DFT results

| compound | space group | system | theory | remark | result | measured |
|---|---|---|---|---|---|---|
| BiMnO3 | C2/c | - | HSE06, corrected for spin-orbit coupling | - | computed band gap 2.12 eV | band gap 0.9 eV (monoclinic distorted perovskite, powder, soft X-ray emission and absorption) |
| rhombohedral Bi₃SbTe₆ | R3̄m, #166 | Bi-site vacancy (V_Bi) | hybrid DFT (HSE06) | - | transition level above valence band (+1/-3) 0.30 eV | - |
| rhombohedral Bi₃InTe₆ | R3m, #160 | - | HSE06+SOC | - | undoped conductivity over relaxation time (c, 300 K) 0.25 ×10¹⁸ per Ω m s; undoped conductivity over relaxation time (c, 600 K) 0.47 ×10¹⁸ per Ω m s; undoped conductivity over relaxation time (c, 900 K) 0.83 ×10¹⁸ per Ω m s | - |
| tetragonal La₂IrAu₃Al₄ | P4̄m2, #115 | - | DFT (r2SCAN) | - | quadrupole coupling size (Ir) 171 MHz; highest NQR line (Ir) 85.7 MHz | - |
| tetragonal SrY₂Ru | P4/mmm, #123 | - | DFT (r2SCAN) | - | plasma frequency 0.62 eV; rms Fermi velocity 1.89 ×10⁵ m/s; resistivity times mean free path 272 ×10⁻¹⁶ Ω m²; lowest plasma frequency 0.51 eV; highest plasma frequency 0.79 eV; resistivity times mean free path along best axis 164 ×10⁻¹⁶ Ω m² | - |
| orthorhombic Cu₂GeTe₃(101)/rhombohedral Ge₄As₂Te₇(0001) | - | - | r2SCAN+rVV10 with HSE06 band edges | this method failed a lab check: a barrier's change between two metals on one substrate | electron barrier 0.21 eV | - |
| TiVZn | P21/m | - | r2SCAN+SOC | - | orbital moments (spins along [1 0 −3], Ti) -0.008 μB; orbital moments (spins along [1 0 −3], V) -0.015 μB | - |
| tetragonal ZnAu₂SiTe₄ | I4̄2m, #121 | - | r2SCAN+rVV10 | - | field gradient Vzz (Si) 0.51 ×10²¹ V/m² | - |
| triclinic Mn₂PaNbO₈ | P1, #1 | - | r2SCAN+U | - | hole mass (at 19° from the normal to the bc plane) 6.0 m_e; hole mass (at 12° from b) 7.3 m_e; hole mass (at 20° from c) 13 m_e | - |
| orthorhombic CaCTeO₅ | Pbca, #61 | neutral C-site vacancy (V_C), C-rich | DFT (r2SCAN) | - | unrelaxed formation energy 10.08 eV; change of net moment 0.0 μB | - |
| orthorhombic ZrIrGa₄ | Cmcm, #63 | - | DFT (r2SCAN) | - | quadrupole coupling size (Ir) 291 MHz; highest NQR line (Ir) 146 MHz | - |
| amorphous AlO₁.₀₉N₀.₂₇ on Ge | - | - | DFT (r2SCAN) | a learned potential made the glass; this method failed its lab check | insulator density 2.942 g/cm³; insulator's optical permittivity 2.980 | - |
| tetragonal BaMg₂IrAl | P4/mmm, #123 | - | DFT (r2SCAN) | - | plasma frequency 3.00 eV; rms Fermi velocity 5.45 ×10⁵ m/s; resistivity times mean free path 33.2 ×10⁻¹⁶ Ω m²; lowest plasma frequency 2.61 eV; highest plasma frequency 3.66 eV; resistivity times mean free path along best axis 20.3 ×10⁻¹⁶ Ω m² | - |
| monoclinic LaC₂IO₆ | C2/c, #15 | at 300 K | DFT (r2SCAN) | - | frequency below which heat is carried in 100 nm grains (90%) 151 cm-1 | - |
| double perovskite Ba₂InNbO₆ | - | Nb antisite on the In site (Nb_In) | r2SCAN with HSE06 band edges | further charges may be stable | zero phonon line (hole capture at charge +1) 4.11 eV; relaxation energy (hole capture at charge +1) 0.82 eV; mean phonon energy (hole capture at charge +1) 81 meV; emission peak if radiative (hole capture at charge +1) 3.30 eV; emission width at 300 K (hole capture at charge +1) 0.63 eV | - |
| monoclinic La₃AuC | P2₁/m, #11 | Mössbauer hyperfine parameters of 197Au | DFT (r2SCAN) | - | quadrupole splitting (Au) -2.52 mm/s; field gradient Vzz (Au) -22.7 ×10²¹ V/m²; field gradient's asymmetry (Au) 0.54 | - |
| topaz-type Al₂GeO₄F₂ | - | Ga-for-Ge substitution (Ga_Ge), in the growth that favours it most | r2SCAN with HSE06 band edges | further charges may be stable | formation energy with Fermi level in mid gap 0.12 eV | - |
| tetragonal CrNi₁₄Zn | P4/mmm, #123 | - | r2SCAN+SOC | - | magnetic anisotropy constant 0.058 MJ/m³; magnetic anisotropy energy 0.0048 meV per magnetic atom | - |
| pyrochlore La₂Sn₂O₇(100) grown on tetragonal Ba₃SiO₅(001) | - | - | r2SCAN+rVV10 | - | work of separation 2.18 J/m²; shortest distance across 1.99 Å; interface dipole 3.44 eV | - |
| orthorhombic IrSbS | Pca2₁, #29 | - | DFT (r2SCAN) | signs depend on the cell's orientation | electrons' part of the Pockels coefficient (r33) 0.03 pm/V | - |
| BiTa7O19 | P-6c2 | at 300 K | DFT (r2SCAN) | - | four phonon percent of heat carrying phonons scattering 19; tunnelling percent of conductivity 46 | - |
| monoclinic Pd₇Se₂(101̄)/cubic CsPbF₃(100) | - | - | r2SCAN+rVV10 with HSE06 band edges | this method failed a lab check: a barrier's change between two metals on one substrate | electron barrier 1.93 eV | - |
| C12H10Br4Hg2N4 | P-1 | holes | HSE06+SOC | - | Seebeck coefficient at 300 K (doping 1e+18 per cm³) 678 μV/K; Seebeck coefficient at 300 K (doping 1e+19 per cm³) 480 μV/K; Seebeck coefficient at 300 K (doping 1e+20 per cm³) 285 μV/K; Seebeck coefficient at 300 K (doping 1e+21 per cm³) 108 μV/K | - |
| rhombohedral ZnInGaO₄ | R3m, #160 | - | r2SCAN+SOC | - | undoped conductivity over relaxation time (a, 900 K) 0.00020 ×10¹⁸ per Ω m s; undoped conductivity over relaxation time (c, 900 K) 0.00018 ×10¹⁸ per Ω m s | - |